Within r²SCAN+rVV10, Ba4SnSiTe8 (space group Pm) is found to have an atomic volume of 38.4 Å³ per atom. Within hybrid DFT (HSE06), Cu4Hg2SiGeS8 (space group Pm) is found to have an atomic volume of 19.9 Å³ per atom. Al3As2Sb (space group P3m1) was studied in SCAN+rVV10, where its atomic volume equals 24.8 Å³ per atom. Within DFT (PBEsol), Y3Zn (space group P4/mmm) is found to have an atomic volume of 26.5 Å³ per atom. Within DFT (LDA), Ag2CuGeTe4 (space group I-42m) is found to have an atomic volume of 28.2 Å³ per atom. Within PET-MAD-S 1.6 (machine-learned potential), ScSbV2O8 (space group P2) is found to have an atomic volume of 19.1 Å³ per atom. W2Al (space group P6_3/mmc) was studied in DFT (PBEsol), where its atomic volume equals 15.2 Å³ per atom. CuPS3 (space group P4_2/mnm) (+3.6% uniaxial strain along [001]) was studied in DFT (PBEsol), where its atomic volume equals 20.3 Å³ per atom. MoS3 (space group Imma) (+1% biaxial strain in the (001) plane) was studied in GFN1-xTB (tight binding), where its atomic volume equals 19.5 Å³ per atom. Within hybrid DFT (HSE06), HgZn2SSe2 (space group Imm2) is found to have an atomic volume of 24.0 Å³ per atom. Within MACE-MPA-0 (machine-learned potential), NbVW2 (space group Fm-3m) is found to have an atomic volume of 15.9 Å³ per atom. Within optB88-vdW, La2Au2S5O (space group P1) is found to have an atomic volume of 22.9 Å³ per atom. Zr2MnRh (space group P4/mmm) was studied in DFT (PBEsol) (remark: doubtful: it relaxed to a cell whose proportions differ from the given one's by over 8%), where its atomic volume equals 16.3 Å³ per atom. Within PET-OMat-S+D3(BJ) (machine-learned potential), ZnSiN2 (space group R-3m) (+0.5% uniaxial strain along [11-20]) is found to have an atomic volume of 8.6 Å³ per atom. Within DFT (LDA), InAl3P2Sb2 (space group P-4m2) is found to have an atomic volume of 25.5 Å³ per atom. Measurements on Ni2In3 (P-3m1) find a volume of 17.65 Å³/atom (diffraction). Within DFT (LDA), Ni2In3 (space group P-3m1) is found to have an atomic volume of 16.8 Å³ per atom. Within DFT (PBEsol), Sc2Mn2CoNi3 (space group Fmmm) (remark: doubtful: it relaxed to a cell whose proportions differ from the given one's by over 8%) is found to have an atomic volume of 13.1 Å³ per atom. InGaAlN3 (space group Cm) was studied in DFT (PBEsol), where its atomic volume equals 12.3 Å³ per atom. Within DFT (PBEsol), Mg5HgO6 (space group Amm2) is found to have an atomic volume of 12.1 Å³ per atom. Ti2Zr2N3 (space group C2/m) was studied in DFT (r2SCAN), where its atomic volume equals 12.2 Å³ per atom. Within r²SCAN+D3(BJ)-ATM, Li5PS (space group P4/mmm) (+1.6% uniaxial strain along [001]) is found to have an atomic volume of 13.9 Å³ per atom. LuCo2Ge2 (space group Fmmm) was studied in DFT (PBEsol), where its atomic volume equals 14.8 Å³ per atom. VTiGe4 (space group C2/m) was studied in optB88-vdW, where its atomic volume equals 16.0 Å³ per atom. In experiments on RbScO2 (P63/mmc) at ambient pressure, the volume is 14.63 Å³/atom (diffraction). RbScO2 (space group P6_3/mmc) (at 4.5 GPa) was studied in BEEF-vdW, where its atomic volume equals 14.6 Å³ per atom.